Calculated properties

At the r²SCAN level, Ra5Sc4O11 in Cmce shows an E_form of -3.25 eV per atom. At the PBE level, LaRu in Pm-3m shows a density of 8.82 g cm⁻³, a decomposition energy (negative if stable) of 169 meV per atom, a cohesive energy of 5.51 eV per atom and a D(E_F) of 0.75 per eV per atom. According to r2SCAN+rVV10, TlBiO2(NO3)2 in I2_12_12_1 has a density of 6.65 g cm⁻³, a decomposition energy (negative if stable) of 26 meV per atom and a cohesive energy of 3.76 eV per atom. According to RPBE, a ThRu2SiP(001) slab in P4/mmm (remark: on the Th side of (001), nearest to P and Th) has an E_a(N2(g) dissociative adsorption, RPBE) of 0.03 eV, a RPBE activation energy for N2* dissociation of 0.50 eV, an E_TS for N2 dissociation in RPBE of 0.03 eV and a RPBE dissociative adsorption energy of N2 (adjacent fragments) of -1.55 eV. At the a learned potential (on structures that it relaxed and DFT didn't) level, NaMgAlF6 in Imma (ion: Na, by: vacancy, directions: 1) shows a sodium vacancy migration energy E_m (machine-learning interatomic potential) of 0.19 eV. At the DFT code (PBEsol) level, HfO2: monoclinic HfO2 with 1 Si and 2 H added, and 1 Hf and 1 O removed, in charge state −2, structure de002d shows a ΔE vs. initial structure of -2.19 eV. At the VASP (PBE) level, NiSi2 on Si, type A, Ir first, 1/3 Al in plane 0, doped to 3 × 10²⁰ cm⁻³ shows a depth of the Fermi level in the slab's own bands of 0.013 eV, a common logarithm of the n-contact specific contact resistance of -9.41 Ω cm² and a log10 of the p-type specific contact resistance of -8.37 Ω cm². At the r²SCAN level, Ba3Al2Ge2 in Immm shows a magnetic moment per atom of 0.00 μB per atom. According to PET-MAD, by classical dynamics, Pb2ZnF6 in Cmce (element: F, temperature: 800, vacancies: 0) (remark: an upper limit) has a log₁₀ of the fluorine tracer diffusion coefficient D* (or its upper limit) in the pristine crystal at 800 K, from MD with a universal interatomic potential of -7.30 cm²/s and a base-10 logarithm of the fluorine ionic conductivity (or its upper limit) in the pristine crystal at 800 K from molecular dynamics with a universal interatomic potential of -2.12 S/cm. According to r2SCAN+rVV10, the (001) surface of CsAcBe4N4 in P4/nbm has a surface energy of 0.47 J m⁻². According to RPBE, a TmNi2In(001) slab in Pmma has a hydrogen adsorption energy calculated with the RPBE functional of -0.20 eV, a nitrogen adsorption energy calculated with the RPBE functional of -0.10 eV and a hydrogen adsorption energy minus nitrogen adsorption energy calculated with the RPBE functional of -0.10 eV. According to r²SCAN, KPdPb in Pnma has a volume of 26.6 Å³ per atom. At the r²SCAN level, MgRh6Ge4 in P-6m2 shows an E_form of -0.57 eV per atom. At the PBEsol level, Pt3Zn in P2/m shows a volume of 14.6 Å³ per atom. Measurements on Pt3Zn (Pm-3m) find a volume of 14.75 Å³/atom (diffraction). At the r²SCAN level, a FeB-type YNi(100) slab (spin polarisation off) shows a surface energy of 1.45 J m⁻². At the r²SCAN level, InTiAsO6 in P312 shows a density of 5.68 g cm⁻³ and a cohesive energy of 5.14 eV per atom.